Simulation summary

[DFT (PBEsol)] In2GaAlO6 [P-6m2], at 5 GPa: atomic volume = 11 Å³ per atom
[MACE-MPA-0 (machine-learned potential)] Ag4Cl3Br [I-42m, #121], uniaxially strained by +0.75% along [001]: atomic volume = 29 Å³ per atom
[hybrid DFT (HSE06)] Cs2LaAgBr6 [Fm-3m, #225]: atomic volume = 39 Å³ per atom
[DFT (r2SCAN)] Mn4FeGa [C2/m, #12] (remark: doubtful): atomic volume = 13 Å³ per atom
[PET-OMat-S (machine-learned potential)] SrPdAuGe2 [F222, #22]: atomic volume = 21 Å³ per atom
[hybrid DFT (HSE06)] Nb3CON [Imm2, #44]: atomic volume = 11 Å³ per atom
[DFT (r2SCAN)] ZnCd3SeS2Te [Cm, #8]: atomic volume = 27 Å³ per atom
[r²SCAN+rVV10+SOC] Sn3Pb2Si3 [Amm2, #38], at 1 GPa: atomic volume = 29 Å³ per atom
[DFT (PBEsol)] GaAlAs2 [P3m1], +1.5% biaxial strain in the (0001) plane: atomic volume = 23 Å³ per atom
[DFT (PBEsol)] Pd3Ag [C2/m, #12]: atomic volume = 15 Å³ per atom
[DFT (r2SCAN)] CaSc2Ni3 [P4/mmm]: atomic volume = 17 Å³ per atom
[DFT (r2SCAN)] Ba2GeS4 [P2_1/m, #11]: atomic volume = 28 Å³ per atom [experiment: Ba2GeS4 (Pnma): volume 26.92 Å³/atom (diffraction)]
[DFT (PBEsol)] MnRuAuAl [F-43m]: atomic volume = 14 Å³ per atom
[optPBE-vdW] MgBeGe2As2P2 [C2]: atomic volume = 22 Å³ per atom
[PET-OMat-S+D3(BJ) (machine-learned potential)] CuGa3As2Te2 [P-4m2, #115], biaxial ε_∥ = +0.5%, (110) plane: atomic volume = 25 Å³ per atom
[DFT (r2SCAN)] BeZnTe2 [P-4m2], -1.6% uniaxial strain along [110]: atomic volume = 25 Å³ per atom
[HSE06+D3] SiBr4 [I-42m, #121]: atomic volume = 38 Å³ per atom [experiment: SiBr4 (P21/c): volume 33.91 Å³/atom (147 K, diffraction)]
[PBEsol+D3] CdS [P4_2/mnm, #136]: atomic volume = 25 Å³ per atom [experiment: CdS (F-43m): volume 24.81 Å³/atom (diffraction)]
[DFT (PBEsol)] SbTlF6 [R-3, #148]: atomic volume = 24 Å³ per atom
[DFT (PBEsol)] PbO2 [C2/m]: atomic volume = 15 Å³ per atom [experiment: PbO2 (P42/mnm): volume 13.87 Å³/atom (diffraction)]
[MACE-MPA-0 (machine-learned potential)] SrRu2GeAs [I4mm]: atomic volume = 20 Å³ per atom
[rev-vdW-DF2] In3SbTe2 [Immm], at 2 GPa: atomic volume = 29 Å³ per atom
[HSE06+D3(BJ)] HfZr2S2Se2Te2 [Cm, #8]: atomic volume = 25 Å³ per atom
[DFT (r2SCAN)] Ba2Ca4P2SbAs [I4mm, #107]: atomic volume = 37 Å³ per atom